Calculated properties

Cu2NbVO6 (R3), -1.5% uniaxial strain along [0001] by r2SCAN meta-GGA → V/N 10 Å3/atom
BaFeRhO6 (P312), at 4.5 GPa by r2SCAN meta-GGA (remark: doubtful) → V/N 13 Å3/atom
Pb4Sb6S13 (P1), at 1.5 GPa by r2SCAN+rVV10 → V/N 24 Å3/atom [experiment: Pb4Sb6S13 (P1) at ambient pressure: volume 25.01 Å³/atom (diffraction)]
tetragonal Mg2TiO4 (#95) by r2SCAN meta-GGA → V/N 11 Å3/atom
GeSi7C2 (Imm2) by PET-OMat-S (machine-learned potential) → V/N 16 Å3/atom
monoclinic Ag3CrF7 (#8) by DFT (PBEsol) → V/N 14 Å3/atom
tetragonal Ti4CrN4 (#87) by HSE06 hybrid DFT (remark: doubtful) → V/N 10 Å3/atom
monoclinic Ag2HgSiS3Te (#8), (010) plane strained biaxially by -1% by PET-OMAD-S (machine-learned potential) → V/N 23 Å3/atom